Computed values

At the BEEF-vdW level, the (100) surface of ZrPd2Al5 (I4/mmm) (6.1 Å film) (remark: doubtful: it includes the strain energy of another functional's geometry) shows a surface energy σ of 1.68 J/m². At the rVV10 level, a neutral Pt_i center in titanium tin platinum sulfide (TiSn2PtS8) (P2/m) (24-atom simulation cell, with respect to the elemental phases) shows a formation enthalpy of 0.47 eV. At the mBEEF level, a (100)-oriented surface of Ruddlesden–Popper NaLaTiO4 (9.4 Å thick) shows a calculated band gap of 2.96 eV. According to HSE12, a (001)-oriented surface of α-TeVO4 (18.1 Å thick) has an electron affinity χ of 3.88 eV. At the HSE06+D3 level, Hf3TiS4Se4 (Cm) shows a unit-cell edge length a of 13.90 angstrom, a lattice parameter b of 3.628 angstrom, a unit-cell edge length c of 12.54 angstrom, a mass density of 6.065 g/cm3, an average nearest-neighbour interatomic distance of 2.525 angstrom and a cell angle beta (conventional cell) of 117.1 degrees. According to r²SCAN+SOC, a (0001)-oriented surface of TiTa6Nb2 intermetallic (P-3m1) (17.0 Å thick) (remark: doubtful: it includes the strain energy of another functional's geometry) has a surface energy σ of 2.77 J/m². According to WC, a (11-20)-oriented surface of strontium nickel fluoride (SrNi2F6) (P-31m) (10.4 Å thick) has a calculated band gap of 0.97 eV. According to PET-MAD-S 1.6 (machine-learned potential), AgAl (C2/m) has a mean atomic volume of 16.5 Å^3/atom. Experimentally, AgAl (R-3m) has a volume of 17.18 Å³/atom (diffraction). At the vdW-DF-cx level, a Hf_Zr center (next to 3 Si and 4 Zn) in zirconium zinc silicide (Zr2ZnSi) (C2) (substituted fraction x = 1/14) shows a mean density of states in a window of roughly ±0.4 eV centred on E_F of 0.665 states/eV per atom. According to HSE06, a (100)-oriented surface of zirconium tin oxide (ZrSnO4) (I-4m2) (4.0 Å thick) has an electron affinity χ of 4.27 eV. At the AM05 level, ilmenite-type CuVO3 (R-3) shows a calculated maximum bandgap in the neighbourhood of the Fermi energy of 0.738 eV and a calculated E_gap (HOMO-LUMO) of 0.738 eV. At the PBEsol level, barium zirconium niobium oxide (BaZrNb2O8) (P-3m1) (remark: without LO-TO splitting) shows a highest-frequency Γ mode without LO–TO splitting of 936 cm^-1.